DFT results

r2SCAN predicts that cubic Cr$_{3}$Fe (Pm-3n, no. 223) has an atomic volume of 12.1 Å³ per atom.
GW (G0W0@r2SCAN) gives monoclinic BaAu$_{2}$(SO$_{4}$)$_{4}$ (C2/m, no. 12) a computed energy band gap of 4.69 eV.
r2SCAN predicts that monoclinic Ba$_{3}$Pd$_{3}$Pt (C2/m, no. 12) has an avg. Bader vol. (Ba) of 28.4 Å^3, an avg. Bader vol. (Pd) of 28.1 Å^3 and an avg. Bader vol. (Pt) of 28.4 Å^3.
In the lab, Ce3Ni2Si8 (Cmmm) shows a volume of 17.04 Å³/atom (diffraction). r2SCAN gives Ce3Ni2Si8 (Cmmm) an atomic volume of 17.5 Å³ per atom.